First-principles data

With PBEsol, we obtain for Ti3Co5Al2 (P4/mmm) (+2.4% biaxial strain in the (001) plane) a strain perpendicular to the (001) plane of -3.090 %. Calculations on cubic LiScPdGe (P-43m, #215) (-1% biaxial strain in the (111) plane) with PET-MAD-S 1.6 (machine-learned potential) yield a ΔE vs. the undeformed cell of 1.861 meV/atom and a mean biaxial stress (tension positive) of -1.828 GPa. With HSE06, we obtain for orthorhombic Zr2Ni3 (Cmce, #64) an average volume per atom of 15 Å³ per atom. Calculations on MnAu2 (C2/m) with r2SCAN yield a formation enthalpy of -0.2 eV per atom. With r2SCAN, we obtain for tetragonal MgHg2ZnTe4 (P-4m2, #115) (on the lattice of CdHg2ZnTe4) a bulk elastic modulus of 39 GPa. With HSE06+D3, we obtain for C5FeO5 (C2/c) (+1% biaxial strain in the (001) plane) an effective mass of electrons of 3.51 mₑ. Experimentally, TaCo3 (Pm-3m) has a volume of 12.36 Å³/atom (diffraction). Calculations on L12 TaCo3 (Pm-3m) with r2SCAN yield an average volume per atom of 12 Å³ per atom. Calculations on tetragonal Sc2V2SiGe (I4mm, #107) with PBEsol yield an average volume per atom of 16 Å³ per atom. Calculations on Li2AgF3 (P-3m1) (at 4.5 GPa) with PET-OMAD-S (machine-learned potential) yield an average volume per atom of 9 Å³ per atom. Calculations on SrFe7O12 (Im-3) with PBEsol yield a mass density of 6.119 g/cc, an average nearest-neighbor distance of 1.907 angstrom, an a of 7.139 angstrom and a mean first-shell distance at the Fe site of 1.890 angstrom. Calculations on tetragonal Zr2Si (I4/mcm, #140) (-0.75% uniaxial strain along [001]) with PBEsol yield a density of electronic states g(E) within roughly 0.2 eV on either side of the Fermi level of 0.520 states/eV per atom, a ΔE vs. the undeformed cell of 0.702 meV/atom and a uniaxial stress σ (positive in tension) of -1.605 GPa. With r2SCAN, we obtain for tetragonal Zr5S4 (I4/m, #87) (+0.75% biaxial strain in the (001) plane) a density of electronic states g(E) within roughly 0.2 eV on either side of the Fermi level of 0.712 states/eV per atom, a ΔE vs. the undeformed cell of 1.038 meV/atom and a mean biaxial stress (tension positive) of 1.102 GPa. With r2SCAN+D3(BJ), we obtain for monoclinic SbOCl3 (C2/m, #12) an average volume per atom of 23 Å³ per atom. With rVV10, we obtain for monoclinic C2H4N2O2 (P21/c, #14) (at 3 GPa) an effective mass of electrons of 1.15 mₑ. Calculations on HfTaGe (I4/mmm) with r2SCAN-L yield a formation enthalpy of -0.5 eV per atom. Calculations on Cs2NaScCl6 double perovskite (Fm-3m, #225) (+2% biaxial strain in the (001) plane) with mBEEF (remark: doubtful) yield a hole effective mass m_h* harmonically averaged over directions of 2.073 mₑ. In the lab, C10H12Cl2CuN4O2 (P-1) shows a volume of 10.40 Å³/atom (123 K, diffraction). Calculations on triclinic C10H12Cl2CuN4O2 (P-1, #2) with r2SCAN+D3(BJ) yield an average volume per atom of 10 Å³ per atom. Calculations on C6H10Cl4N4Sn (P-1) with r2SCAN+rVV10 (remark: doubtful) yield an effective mass of electrons of 2.84 mₑ. With PET-OMat-S (machine-learned potential), we obtain for monoclinic Pt2NiAg3 (C2/m, #12) a bulk elastic modulus of 150 GPa. With PBEsol, we obtain for orthorhombic Ba3Sr3Zn2CdIn3 (Imm2, #44) an average volume per atom of 33 Å³ per atom. Calculations on tetragonal Ti3Ru2Pt (P4/mmm, #123) with PBEsol yield a calculated electronic band gap of 0.0 eV. Calculations on rhombohedral LaCuF6 (R-3m, #166) with LDA+U (remark: doubtful) yield a hole effective mass m_h* harmonically averaged over directions of 2.533 mₑ. Calculations on orthorhombic CuC2N3 (Cmcm, #63) with rev-vdW-DF2 yield an average volume per atom of 13 Å³ per atom. With sX-LDA, we obtain for monoclinic PbC2O4 (C2/c, #15) a calculated lowest direct band-gap energy E_dir of 4.108 eV.